Simulation summary

Within r²SCAN+rVV10, CsAg3Hg2SnAs4Te2Se10 (C2) is found to have a bulk modulus B_0 of 24 GPa.
A7 P (R-3m, no. 166) was studied in r²SCAN+D4, where its bulk modulus B_0 equals 67 GPa. Experiment gives P (R-3m) a bulk modulus of 46 GPa (rhombohedral, powder, high-pressure phase, extrapolated to zero pressure, diamond anvil XRD).
Li2Sn2Te3 (R-3m, no. 166) was studied in r²SCAN+rVV10, where its bulk modulus B_0 equals 38 GPa.
Within DFT (r2SCAN), PtSnS (R3) is found to have a bulk modulus B_0 of 120 GPa.
Within DFT (r2SCAN), Be2ZrGeN4 (I-42m, no. 121) is found to have a bulk modulus B_0 of 175 GPa.
BeSiP2 (I-42d, no. 122) was studied in r²SCAN+rVV10, where its bulk modulus B_0 equals 101 GPa.
Within DFT-PBEsol, Ti4Ag9C3 (P2/m, no. 10) is found to have a bulk modulus B_0 of 135 GPa.
Within DFT (r2SCAN), MgZr4N6 (P-1, no. 2) is found to have a bulk modulus B_0 of 188 GPa.
Within r²SCAN+rVV10, TiV2 (P-3m1, no. 164) is found to have a bulk modulus B_0 of 122 GPa.
Sc5As4Se (Immm, no. 71) was studied in DFT (r2SCAN), where its bulk modulus B_0 equals 91 GPa.
Cs3KHf2O6 (P21/m) was studied in DFT (r2SCAN), where its bulk modulus B_0 equals 44 GPa.
ZnBeS2 (I-42d, no. 122) was studied in DFT (r2SCAN), where its bulk modulus B_0 equals 87 GPa.
Pb2AsS (R-3m, no. 166) was studied in r²SCAN+rVV10, where its bulk modulus B_0 equals 60 GPa.
ordered In0.5Al0.5Sb (Pna2_1, no. 33) was studied in r²SCAN+rVV10, where its bulk modulus B_0 equals 51 GPa.
Within DFT (r2SCAN), tetragonal perovskite RbTaO3 is found to have a bulk modulus B_0 of 134 GPa.
Within DFT (r2SCAN), BP7O10N6 (P1, no. 1) is found to have a bulk modulus B_0 of 59 GPa.
FePd (P4/mmm, no. 123) was studied in DFT (r2SCAN), where its bulk modulus B_0 equals 173 GPa.
Within DFT (r2SCAN), TiNb2Se (P4/nmm, no. 129) is found to have a bulk modulus B_0 of 61 GPa.
Within DFT (r2SCAN), CaLaO2(O2) (Cm) is found to have a bulk modulus B_0 of 68 GPa.
YGaAs2 (Pna21) was studied in DFT (r2SCAN), where its bulk modulus B_0 equals 58 GPa.
Within DFT (r2SCAN), Hf5CN4 (I4/m, no. 87) is found to have a bulk modulus B_0 of 274 GPa.
Within r²SCAN+U, cubic HfW2O8 is found to have a bulk modulus B_0 of 103 GPa. Experiment gives HfW2O8 (P213) a bulk modulus of 69 GPa (α, 298 K).
Within DFT (r2SCAN), Rb2TaSbO6 (Fm-3m, no. 225) is found to have a bulk modulus B_0 of 185 GPa.
PbZrTiSnO6 (R3m) was studied in DFT (r2SCAN), where its bulk modulus B_0 equals 121 GPa.
hexagonal WSi2 (P6222) was studied in DFT (r2SCAN), where its bulk modulus B_0 equals 238 GPa. Experiment gives WSi2 (I4/mmm) a bulk modulus of 222 GPa.
Mg4RhPtAgCd (P4/mmm, no. 123) was studied in DFT (r2SCAN), where its bulk modulus B_0 equals 94 GPa.
Ta9Ir8AuGa2Ge7 (P3m1, no. 156) was studied in DFT (r2SCAN), where its bulk modulus B_0 equals 207 GPa.
CaY4As4Te (I4/m) was studied in DFT (r2SCAN), where its bulk modulus B_0 equals 70 GPa.
Within DFT (r2SCAN), LuScPt2Sb2 (P-4m2, no. 115) is found to have a bulk modulus B_0 of 119 GPa.
InAl2BiSb2 (P3m1, no. 156) was studied in r²SCAN+rVV10, where its bulk modulus B_0 equals 50 GPa.
Si3N4 (R3c, no. 161) was studied in DFT (r2SCAN), where its bulk modulus B_0 equals 239 GPa. Experimentally, Si3N4 (β, P63/m) has a bulk modulus of 225 GPa (ceramic, sintered with 2 wt% Al2O3 and 6 wt% Y2O3, over 99.5% dense).
BaMoO4 (P2_1/c, no. 14) was studied in r²SCAN+U, where its bulk modulus B_0 equals 50 GPa. As measured, BaMoO4 (scheelite, I41/a) has a bulk modulus of 56 GPa (high-pressure synchrotron powder X-ray diffraction).